Compound  Symmetry  System  Functional  Volume per atom [Å3/atom]  experimental value
OsSbSe  P2_1/c, No. 14  (001) plane strained biaxially by +2.4%  DFT (PBEsol)  20.4  -
Hf2Ti3CN4  R-3m, No. 166  -  DFT (PBEsol)  10.3  -
Zn3GeO4  R3m, No. 160  -  vdW-DF2  13.6  -
CdTiO3 (cadmium titanate)  R32, No. 155  -  SevenNet-l3i5 (machine-learned potential)  12.3  CdTiO3 (Pna21): volume = 11.03 Å³/atom (diffraction)
GaAl3N4  Pm  -2% uniaxial strain along [100]  DFT (PBE)  10.8  -
TaNbRu6  P4/mmm, No. 123  -  PET-OMAD-S (machine-learned potential)  14.3  -
Ga3Al5As8  P3m1, No. 156  (11-20) plane strained biaxially by -1.2%  DFT (PBE)  23.3  -
Sc2AlN3  C2/m, No. 12  -  DFT (PBE)  10.6  -
cubic indium arsenide  F-43m, No. 216  +1% uniaxial deformation along [111]  DFT (PBEsol)  28.3  unstrained InAs (F-43m): volume = 27.79 Å³/atom (diffraction)
Ga5InAs6  P3m1  -  r2SCAN meta-GGA  23.7  -
lonsdaleite (carbon)  P6_3/mmc, No. 194  -  AIREBO (force field)  5.6  volume = 5.66 Å³/atom (diffraction)
beta-Li3N  P63/mmc  +2.25% biaxial strain in the (10-10) plane  MACE-MPA-0 (machine-learned potential)  8.9  unstrained Li3N (P6/mmm): volume = 11.36 Å³/atom (diffraction)
ZrTiAs2  P-6m2, No. 187  ordered P-6m2 structure with 27% unlike-atom pairs  BLYP  20.0  -
Bi8Te9  R-3m, No. 166  -  rVV10  36.3  volume = 34.02 Å³/atom (diffraction)
LiZnSb (lithium zinc antimonide)  P4/nmm, No. 129  (100) plane strained biaxially by +1%  r2SCAN meta-GGA  21.2  -
Mn3Ge  Pm-3n  +1% uniaxial strain along [001]  DFT (PBEsol)  11.2  -
RuMo2  I4/mmm, No. 139  -  vdW-DF-cx  14.9  -
ZrWMo2N4  P2/m, No. 10  -1.5% uniaxial deformation along [010]  DFT (PBEsol)  10.3  -
Pb2MgSe2Te  P-3m1, No. 164  +2.4% uniaxial deformation along [0001]  DFT (PBE)  28.7  -
MnFeCo3Ni3  P-4m2, No. 115  (001) plane strained biaxially by -2%  MEAM (force field)  11.1  -
NbSiC2  P3m1, No. 156  -  PET-MAD-S 1.6 (machine-learned potential)  12.2  -
SrAl2TiO6  R32, No. 155  under 1.5 GPa pressure  DFT (PBEsol)  10.0  -
Al2PSb  R3m, No. 160  (0001) plane strained biaxially by -2%  PET-OMat-S (machine-learned potential)  24.6  -
rock-salt KCl  Fm-3m  at 1 GPa  MACE-MPA-0 (machine-learned potential)  31.0  KCl (Fm-3m) at ambient pressure: volume = 30.94 Å³/atom (diffraction)
Co2NiSi6  P-3m1, No. 164  under 12 GPa pressure  DFT (PBEsol)  11.9  -
LaLuO3 (lanthanum lutetium oxide)  P3m1, No. 156  -  SevenNet-l3i5 (machine-learned potential)  14.7  -
InAg7Se4  C2/m, No. 12  -  DFT (PBEsol)  22.7  -
HfZrO4  Pmn21  at 20 GPa  r2SCAN meta-GGA  11.5  -
VP2 (vanadium diphosphide)  P6/mmm, No. 191  -  DFT (PBEsol)  12.6  -
GdCuPb  P63/mmc  -  DFT (PBE)  23.6  -
CuInO2 (copper indium oxide)  P4/mmm, No. 123  under 12 GPa pressure  PET-MAD-S 1.6 (machine-learned potential)  10.8  CuInO2 (R-3m) at ambient pressure: volume = 13.60 Å³/atom (diffraction)
HfSi3C2Ge2  P3m1  at 12 GPa  DFT (PBE)  14.0  -